r2SCAN+D3(BJ)-ATM predicts that Ca2InSbO6 in C2/m (+0.8% equibiaxial strain in (100)) has a theoretical VBM–CBM gap of 2.87 eV. Measurements on unstrained Ca2InSbO6 (P21/c) find a band gap of 4.5 eV (powder, diffuse reflectance).

HSE03 predicts that Ni4AgAl5 in P4/mmm has a theoretical VBM–CBM gap of 0.00 eV.

r2SCAN+rVV10 predicts that WMo3Te8 in Imm2 (+3% equibiaxial strain in (010)) has a theoretical VBM–CBM gap of 0.50 eV.

DFT-r2SCAN predicts that Ca2MnN2 in C2/m (remark: not the ground state; doubtful: the cell isn't fully relaxed) has a theoretical VBM–CBM gap of 0.00 eV.

sX-LDA predicts that HfZrPtSe6 in P3m1 (remark: doubtful: the gap is so narrow that the bands may be crossed or inverted) has a theoretical VBM–CBM gap of 0.09 eV.

DFT-HSE06 predicts that Sr3TiAl2O9 in P-3m1 (+0.5% equibiaxial strain in (0001)) has a theoretical VBM–CBM gap of 0.00 eV.

DFT-HSE06 predicts that LiIn2SbTe2 in I-4m2 has a theoretical VBM–CBM gap of 1.11 eV.

rVV10 gives SrCaSc2P2O2 in Pm a theoretical VBM–CBM gap of 1.57 eV.